Li5Sn2 (R-3m): theory against experiment

### Lattice constant a
| source | value | notes |
|---|---|---|
| PBE | 4.71 Å | calculated |
| r2SCAN | 4.7 Å | calculated |
| PBEsol | 4.666 Å | calculated |
| expt. | 4.74 Å | - |

### Volume
| source | value | notes |
|---|---|---|
| PBEsol | 17.56 Å³/atom | calculated |
| PET-OMAD-S (machine-learned potential) | 17.5 Å³/atom | calculated |
| LDA | 16.81 Å³/atom | calculated |
| PET-OMat-S (machine-learned potential) | 18.13 Å³/atom | calculated |
| MACE-MPA-0 (machine-learned potential) | 18.05 Å³/atom | calculated |
| PBE | 18.09 Å³/atom | calculated |
| r²SCAN+rVV10 | 17.85 Å³/atom | calculated |
| r2SCAN | 18.04 Å³/atom | calculated |
| PW91 | 18.29 Å³/atom | calculated |
| expt. | 18.37 Å³/atom | diffraction |

### Density
| source | value | notes |
|---|---|---|
| r²SCAN+rVV10 | 3.62 g/cm³ | calculated |
| r2SCAN | 3.58 g/cm³ | calculated |
| PBE | 3.568 g/cm³ | calculated |
| PBEsol | 3.676 g/cm³ | calculated |
| expt. | 3.5 g/cm³ | rhombohedral, directly measured density |
| expt. | 3.56 g/cm³ | - |
| expt. | 3.54 g/cm³ | rhombohedral, from lattice constants |

### Formation energy
| source | value | notes |
|---|---|---|
| PBEsol | -0.434 eV/atom | calculated |
| r2SCAN | -0.436 eV/atom | calculated |
| PW91 | -0.415 eV/atom | calculated |
| PET-OMat-S (machine-learned potential) | -0.412 eV/atom | calculated |
| r²SCAN+rVV10 | -0.441 eV/atom | calculated |
| MACE-MPA-0 (machine-learned potential) | -0.403 eV/atom | calculated |
| PBE | -0.406 eV/atom | calculated |
| PET-OMAD-S (machine-learned potential) | -0.432 eV/atom | calculated |
| LDA | -0.464 eV/atom | calculated |
| expt. | -282 kJ/mol, or -0.417 eV/atom | formation enthalpy, δ |

### Lattice constant c
| source | value | notes |
|---|---|---|
| PBEsol | 19.56 Å | calculated |
| PBE | 19.75 Å | calculated |
| r2SCAN | 19.62 Å | calculated |
| expt. | 19.85 Å | - |
| expt. | 19.83 Å | diffraction |